Calculated properties

Cd$_2$Ni$_4$Eu (No. 140) by PBE+U → lattice constant a 7.895 Å, lattice constant c 7.880 Å
In5PAs4 (I-4) by SevenNet-0 (machine-learned potential) → shear modulus (Hill average) 18.37 GPa, Young's modulus (Hill average) 48.39 GPa, elastic constant C11 66.23 GPa, elastic constant C12 31.84 GPa, elastic constant C13 34.07 GPa, elastic constant C33 64.13 GPa
H2FeO2, sheet, +1% biaxial strain in its plane by MACE-MPA-0 (machine-learned potential) → lowest optical phonon at the zone centre (negative if imaginary) 189.2 cm⁻¹
cubic barium stannate by DFT-r2SCAN → volume 14.1 Å³/atom; vs measured: volume = 13.87 Å³/atom (diffraction)
ZrVMoSi6 (P2), +1.6% biaxial strain in the (001) plane, other dimensions held by RPBE → density of states within about 0.2 eV of the Fermi level 0.380 states/eV per atom
CuNaS (No. 129), (001) in-plane biaxial strain of +2% by DFT-r2SCAN → volume 17.1 Å³/atom
TaSe2, sheet by DFT-PBEsol → density of states within about 0.2 eV of the Fermi level 0.594 states/eV per atom
Ge3Si3N8 (Imm2), +2% biaxial strain in the (001) plane, other dimensions held by GLLB-SC → mean electron effective mass 0.40 m_e